Within DFT-r2SCAN, Pd8Cu2Ag (C2/m) is found to have an average volume per atom of 15 Å^3/atom.
La6CoIn2N (P-1) was studied in DFT-r2SCAN, where its average volume per atom equals 29 Å^3/atom.
C24H34N4NiS4 (P-1, No. 2) was studied in r²SCAN+rVV10, where its average volume per atom equals 10 Å^3/atom.
MoHg2F5 (C2/m, No. 12) was studied in r²SCAN+U, where its average volume per atom equals 18 Å^3/atom.
Within DFT-r2SCAN, Ag2Pd2Sr7 (Imm2, No. 44) is found to have an average volume per atom of 35 Å^3/atom.
Al5Ni2Sc (I4/mmm, No. 139) was studied in DFT-r2SCAN, where its average volume per atom equals 14 Å^3/atom.
Within DFT-r2SCAN, NbLiO3 (Pnma, No. 62) is found to have an average volume per atom of 11 Å^3/atom. Experiment gives NbLiO3 (R3c) a volume of 10.61 Å³/atom (293 K, diffraction).
URuSb2 (P4/nmm) was studied in DFT-r2SCAN, where its average volume per atom equals 23 Å^3/atom.
Within DFT-r2SCAN, Ag2Se (Fm-3m, No. 225) is found to have an average volume per atom of 22 Å^3/atom. When Ag2Se (P212121) is measured, the volume is 19.86 Å³/atom (290 K, diffraction).
Within DFT-r2SCAN, TaAlCa2O6 (P4mm, No. 99) is found to have an average volume per atom of 11 Å^3/atom.
Within DFT-r2SCAN, Zn3AuPd2 (P4/mmm, No. 123) is found to have an average volume per atom of 15 Å^3/atom.
RhCoMgGe (F-43m, No. 216) was studied in DFT-r2SCAN, where its average volume per atom equals 13 Å^3/atom.
Within DFT-r2SCAN, In2Mg3Ca2 (C2/m, No. 12) is found to have an average volume per atom of 28 Å^3/atom.
VPaScO6 (C2, No. 5) was studied in DFT-r2SCAN, where its average volume per atom equals 12 Å^3/atom.
TiMgSc (P4/nmm, No. 129) was studied in DFT-r2SCAN, where its average volume per atom equals 21 Å^3/atom.
C15H16O4 (P2_1, No. 4) was studied in r²SCAN+rVV10, where its average volume per atom equals 9 Å^3/atom.
Within DFT-r2SCAN, PbNaCsO3 (Cmcm, No. 63) is found to have an average volume per atom of 18 Å^3/atom.
Within DFT-r2SCAN, Zr2MoPt (P4/mmm) is found to have an average volume per atom of 18 Å^3/atom.
InAuPd (I4mm, No. 107) was studied in DFT-r2SCAN, where its average volume per atom equals 18 Å^3/atom.
Within DFT-r2SCAN, PdNb2Se5 (C2/m, No. 12) is found to have an average volume per atom of 22 Å^3/atom.
IrMg2B6 (Pbam, No. 55) was studied in DFT-r2SCAN, where its average volume per atom equals 9 Å^3/atom.
Within DFT-r2SCAN, SrLaMg4Pt2 (Amm2) is found to have an average volume per atom of 24 Å^3/atom.
Sr3FeSb2O9 (C2/m) was studied in r²SCAN+U, where its average volume per atom equals 13 Å^3/atom.
Ca2Si9B36C (Cm, No. 8) was studied in DFT-r2SCAN, where its average volume per atom equals 10 Å^3/atom.